According to HSE06 hybrid DFT, Li4US5 (space group I4/m) has a theoretical smallest direct gap of 2.06 eV, a theoretical band-gap energy (incl. SOC) of 1.74 eV and a theoretical minimum vertical band gap in the presence of SOC of 1.74 eV.
At the r2SCAN meta-GGA level, K2CdPH (space group P21/m) shows a theoretical smallest direct gap of 1.72 eV.
At the GW (G0W0@r2SCAN) level, fluorite-type strontium chloride (space group Fm-3m) shows a theoretical smallest direct gap of 8.49 eV, a quasiparticle weight at the valence band maximum of 0.81, a quasiparticle renormalization factor Z at the CBM of 0.87, a theoretical band-gap energy (incl. SOC) of 8.11 eV and a theoretical minimum vertical band gap in the presence of SOC of 8.45 eV. As measured, it has a band gap of 7.5 eV and a band gap of 7.5 eV (Cl K and L2).
According to HSE06 hybrid DFT, LiU2O6 (space group Pnn2) has a theoretical smallest direct gap of 2.96 eV.
At the HSE06 hybrid DFT level, TcH3C2O2Cl2 (space group P-1) shows a theoretical smallest direct gap of 2.96 eV.
According to HSE06 hybrid DFT, RbCoTeO6 (space group P312) has a theoretical smallest direct gap of 2.22 eV and a theoretical band-gap energy (incl. SOC) of 2.14 eV.
At the HSE06 hybrid DFT level, NaHg2OsO4 (space group I-4m2) shows a theoretical smallest direct gap of 1.48 eV.
According to HSE06 hybrid DFT, AgPd2F5 (space group C2/m) has a theoretical smallest direct gap of 2.36 eV.
According to HSE06 hybrid DFT, La3BeCrS7 (space group P63) has a theoretical smallest direct gap of 2.18 eV.
According to r2SCAN meta-GGA, Sr3Te2O9 (space group P63/mmc) has a theoretical smallest direct gap of 3.22 eV and a theoretical band-gap energy (incl. SOC) of 3.22 eV.
At the HSE06 hybrid DFT level, BaDy2PdO5 (space group P4/mbm) (remark: 4f levels left out) shows a theoretical smallest direct gap of 4.04 eV.
According to HSE06 hybrid DFT, Li4CdGe2S7 (space group Cc) has a theoretical smallest direct gap of 3.73 eV and a theoretical band-gap energy (incl. SOC) of 3.73 eV. Experiment gives it a band gap of 3.6 eV (monoclinic, approximate).
According to HSE06 hybrid DFT, monoclinic HoP5O14 (space group C2/c) (remark: 4f levels left out) has a theoretical smallest direct gap of 7.56 eV.
According to HSE06 hybrid DFT, NaScZrO4 (space group Pmc21) has a theoretical smallest direct gap of 5.49 eV and a theoretical band-gap energy (incl. SOC) of 5.47 eV.
According to r2SCAN+rVV10, KLiCdSe2 (space group P3m1) has a theoretical smallest direct gap of 1.59 eV.
According to HSE06 hybrid DFT, AlAsTe (space group Pca21) has a theoretical smallest direct gap of 1.73 eV, a theoretical band-gap energy (incl. SOC) of 0.83 eV and a theoretical minimum vertical band gap in the presence of SOC of 1.71 eV.
At the HSE06 hybrid DFT level, C10H17NO (space group P-1) shows a theoretical smallest direct gap of 4.36 eV and a theoretical band-gap energy (incl. SOC) of 4.33 eV.
At the HSE06 hybrid DFT level, InRhTeO6 (space group P-31c) shows a theoretical smallest direct gap of 2.66 eV, a theoretical band-gap energy (incl. SOC) of 2.33 eV and a theoretical minimum vertical band gap in the presence of SOC of 2.61 eV.
At the HSE06 hybrid DFT level, Rb3SnF7 (space group Cm) shows a theoretical smallest direct gap of 6.62 eV, a theoretical band-gap energy (incl. SOC) of 6.51 eV and a theoretical minimum vertical band gap in the presence of SOC of 6.62 eV.
At the GW (G0W0@r2SCAN) level, Ba3ZnNb2O9 (space group P-3m1) shows a theoretical smallest direct gap of 4.90 eV, a quasiparticle weight at the valence band maximum of 0.75, a quasiparticle renormalization factor Z at the CBM of 0.80, a theoretical band-gap energy (incl. SOC) of 4.64 eV and a theoretical minimum vertical band gap in the presence of SOC of 4.89 eV.
At the r2SCAN meta-GGA level, RaCa2Y6O12 (space group P-6) shows a theoretical smallest direct gap of 3.78 eV and a theoretical band-gap energy (incl. SOC) of 3.79 eV.
According to r2SCAN+U+rVV10, RbLiWBr6 (space group C2/c) has a theoretical smallest direct gap of 1.46 eV and a theoretical band-gap energy (incl. SOC) of 1.48 eV.
At the HSE06 hybrid DFT level, Na3Ce2NpTe6 (space group C2/m) shows a theoretical smallest direct gap of 1.95 eV.
At the r2SCAN+rVV10 level, PdSBrCl (space group P-1) shows a theoretical smallest direct gap of 1.53 eV.
At the r2SCAN+rVV10 level, Na2TlBiI6 (space group R3) shows a theoretical smallest direct gap of 2.44 eV and a theoretical band-gap energy (incl. SOC) of 1.37 eV.
At the HSE06 hybrid DFT level, Cs2UTeI5 (space group I4mm) shows a theoretical smallest direct gap of 1.27 eV.
According to HSE06 hybrid DFT, Ce2N2Se (space group P63/mmc) has a theoretical smallest direct gap of 1.88 eV and a theoretical band-gap energy (incl. SOC) of 1.85 eV.
At the r2SCAN+rVV10 level, KNa2BiBr6 (space group R3) shows a theoretical smallest direct gap of 4.08 eV and a theoretical band-gap energy (incl. SOC) of 2.84 eV.
According to GW (G0W0@r2SCAN), zinc-blende cadmium selenide has a theoretical smallest direct gap of 1.73 eV, a quasiparticle weight at the valence band maximum of 0.77, a quasiparticle renormalization factor Z at the CBM of 0.80, a theoretical band-gap energy (incl. SOC) of 1.62 eV and a theoretical minimum vertical band gap in the presence of SOC of 1.62 eV. In experiments on it, the band gap is 1.7 eV (sphalerite, 300 K, direct) and the band gap is 1.7 eV (zincblende, 300 K).
According to r2SCAN meta-GGA, Rb3Hg2ZnF9 (space group P-3m1) has a theoretical smallest direct gap of 2.22 eV and a theoretical band-gap energy (incl. SOC) of 1.74 eV.
According to HSE06 hybrid DFT, Li2CdP4O12 (space group Pnma) has a theoretical smallest direct gap of 6.73 eV and a theoretical band-gap energy (incl. SOC) of 6.73 eV.
According to r2SCAN+U+rVV10, NaSn2VBr8 (space group P2/m) has a theoretical smallest direct gap of 0.77 eV and a theoretical band-gap energy (incl. SOC) of 0.75 eV.